With DFT (r2SCAN), we obtain for Pd6Au2Zn in C2/m a volume per atom of 15.3 A^3/atom.
Calculations on ZnBi in P63/mmc with r2SCAN+rVV10 yield a volume per atom of 24.0 A^3/atom. Experimentally, ZnBi (P63mc) has a volume of 33.44 Å³/atom (diffraction).
With r2SCAN+rVV10, we obtain for Rb3KO2 in C2/m a volume per atom of 24.0 A^3/atom.
Calculations on Ba2PoO5 in C2/c with DFT (r2SCAN) yield a volume per atom of 17.1 A^3/atom.
Calculations on RbCe2CuS4 in Cmcm with r2SCAN+rVV10 yield a volume per atom of 25.4 A^3/atom.
Calculations on YRu2 in P63/mmc with DFT (r2SCAN) yield a volume per atom of 17.6 A^3/atom.
With DFT (r2SCAN), we obtain for AgPtF6 in C2/m a volume per atom of 14.7 A^3/atom.
Calculations on La2PtAl6 in P-3m1 with DFT (r2SCAN) yield a volume per atom of 20.6 A^3/atom.
Calculations on Ba2UO5 in C2/c with DFT (r2SCAN) yield a volume per atom of 18.3 A^3/atom.
With DFT (r2SCAN), we obtain for Rb2HgF5 in C2/c a volume per atom of 20.4 A^3/atom.
With DFT (r2SCAN), we obtain for Bi4V2O11 in P1 a volume per atom of 14.0 A^3/atom.
Calculations on Rb3Ag3P2 in R-3m with r2SCAN+rVV10 yield a volume per atom of 27.9 A^3/atom.